Calculated properties

ordered Cd0.125Mg0.875 (P-6m2, no. 187) was studied in DFT (LDA), where its V/N equals 21.0 Å³/atom.
CoZnTe2 (R3m, no. 160) (+3% uniaxial strain along [1-100]) was studied in DFT-PBEsol, where its V/N equals 25.3 Å³/atom.
SrCu2Sb2 (P-3m1, no. 164) was studied in DFT-r2SCAN, where its V/N equals 24.7 Å³/atom.
Within DFT-r2SCAN, Mg2TiSiO6 (R3, no. 146) (-0.8% biaxial strain in the (10-10) plane) is found to have a V/N of 9.3 Å³/atom.
Sn5Ge7 (C2) (-1.5% biaxial strain in the (010) plane) was studied in DFT-r2SCAN, where its V/N equals 24.5 Å³/atom.
BaAl4 (I4/mmm, no. 139) was studied in PET-OMat-S (machine-learned potential), where its V/N equals 23.8 Å³/atom.
GaAl5P3As3 (P3m1, no. 156) was studied in GFN1-xTB (tight binding), where its V/N equals 21.7 Å³/atom.
As measured, unstrained MnTe (P63/mmc) has a volume of 24.89 Å³/atom (diffraction). MnTe (Cmcm, no. 63) (-2% uniaxial strain along [010]) was studied in DFT-PBEsol, where its V/N equals 20.7 Å³/atom.
Within DFT-PBE, VMoN2 (P4/mmm, no. 123) (at 9 GPa) is found to have a V/N of 9.4 Å³/atom.
Within DFT-PBE, RhCo3 (Cmmm, no. 65) (+0.8% biaxial strain in the (010) plane) is found to have a V/N of 12.0 Å³/atom.
When TaVO5 (Pnma) is measured, the volume is 16.19 Å³/atom (diffraction). Within DFT-PBEsol, TaVO5 (P2/m, no. 10) is found to have a V/N of 12.5 Å³/atom.
LiAlS2 (P3m1) (-1.5% biaxial strain in the (0001) plane) was studied in WC, where its V/N equals 19.3 Å³/atom.
Ta2Nb4C3 (P-3m1) (-1.5% uniaxial strain along [1-100]) was studied in rev-vdW-DF2 (remark: doubtful: the cells may differ in a second way, such as a distortion that only some of them made, so their differences needn't come from the stated change), where its V/N equals 14.0 Å³/atom.
Within EAM (force field), ZrTa2 (I4/mmm, no. 139) (+1.5% uniaxial strain along [001]) is found to have a V/N of 19.5 Å³/atom.
Experiment gives ZrGeO4 (I41/a) a volume of 10.41 Å³/atom (diffraction). ZrGeO4 (P-4m2, no. 115) was studied in revPBE, where its V/N equals 11.2 Å³/atom.
Within DFT-r2SCAN, Ni5Ge3 (C2/c) is found to have a V/N of 12.1 Å³/atom.
Measurements on unstrained MgIn (P4/mmm) find a volume of 23.03 Å³/atom (diffraction). L10 MgIn (-2% biaxial strain in the (110) plane) was studied in DFT-PBE, where its V/N equals 23.0 Å³/atom.
Ag5CuSn2 (Pmm2, no. 25) was studied in DFT-PBE, where its V/N equals 18.7 Å³/atom.
Within SevenNet-0+D3(BJ) (machine-learned potential), PbLa2ZrO6 (P21/c) is found to have a V/N of 16.4 Å³/atom.
Within DFT-PBEsol, ordered GeSe0.5Te0.5 (Cm, no. 8) (-1% biaxial strain in the (010) plane) is found to have a V/N of 23.6 Å³/atom.
Within PET-OMAD-S (machine-learned potential), TiP (Fm-3m, no. 225) is found to have a V/N of 15.0 Å³/atom.
Within DFT-PBEsol, PdNi3Sn2Si2 (Pm) (-1.5% biaxial strain in the (001) plane) is found to have a V/N of 14.9 Å³/atom.
Pd3As (I-4, no. 82) (-2% biaxial strain in the (001) plane) was studied in DFT-PBEsol, where its V/N equals 14.8 Å³/atom.
WSSe (P-6m2, no. 187) was studied in PBE+D3(BJ), where its V/N equals 18.6 Å³/atom.